DFT results

NaBaSb in P4/nmm; HSE06; theoretical band gap: 1.03 eV
Mn₂TaS₆ in C2/m; r2SCAN+rVV10; theoretical band gap: 0.00 eV
SnAlGe₂C₃N in Pm; HISS; theoretical band gap: 2.66 eV
InCaI₃ in Cmcm; HSE06; theoretical band gap: 3.64 eV
LiO in C2/m; r2SCAN; theoretical band gap: 3.23 eV [experimental value: LiO (P63/mmc): optical gap 3.0 eV (powder, 295 K, UV/Vis diffuse reflectance)]
Rb2NaCaF6 in Fm-3m, at 6 GPa; HSE06 (remark: doubtful: a missing or small moment may come from starting with too little spin, or none); theoretical band gap: 0.00 eV
InSr₂O₃H in I4mm; TASK; theoretical band gap: 4.08 eV
AuBaGe₂ in R3̄m; HSE06; theoretical band gap: 0.00 eV
W₂LaSi₂C in P4/mmm; PBEsol+SOC; theoretical band gap: 0.00 eV
In₄HgAs₄S in R3m; HISS; theoretical band gap: 0.72 eV
Ti₄Ta₂C₃N₃ in P3m1; HSE06; theoretical band gap: 0.00 eV
ZrPtGa in P63/mmc; LDA; theoretical band gap: 0.00 eV
NiRbCsO₂ in Cmcm; PBEsol; theoretical band gap: 1.03 eV
PtSSe in Pmn2₁; HSE06; theoretical band gap: 0.99 eV
C54 Al₂Ru, -1% biaxial strain parallel to (100); rev-vdW-DF2; theoretical band gap: 0.19 eV [experimental value: unstrained Al2Ru (Fddd): band gap 0.3 eV (polycrystal, 95% dense, Arrhenius fit of resistivity above 500 K)]
Al₄ZnAu in I4₁/amd, cell parameters taken from NiZnAl₄; HSE06; theoretical band gap: 0.00 eV
monoclinic HfO2 in P21/c, +2% biaxial strain in the (010) plane, other dimensions held; HSE06; theoretical band gap: 5.71 eV [experimental value: unstrained HfO2 (monoclinic, P21/c): band gap 5.8 eV]
Cd2AlAsN4 in Pmn21; LDA; theoretical band gap: 0.85 eV
ordered YHf₀.₇₅Zr₀.₂₅Bi in C2/m; HSE06; theoretical band gap: 0.00 eV
chalcopyrite Ga₀.₅Al₀.₅N, +2.4% biaxial strain parallel to (100); HSE06; theoretical band gap: 3.96 eV
Pd₂CoSi₆ in P3̄m1, cell parameters taken from CoNi₂Si₆; HSE06; theoretical band gap: 0.00 eV
Cu₂BaSiS₄ in I4̄2m, cell parameters taken from SrCu₂SiS₄; HSE06; theoretical band gap: 2.33 eV
In₃ZnSr₂ in Cm, cell parameters taken from Sr₂MgIn₃; HSE06; theoretical band gap: 0.00 eV
ZrO2 in P42/nmc, +1.5% shear strain between [100] and [001]; HSE06; theoretical band gap: 5.72 eV [experimental value: unstrained ZrO2 (tetragonal, P42/nmc): band gap 5.8 eV]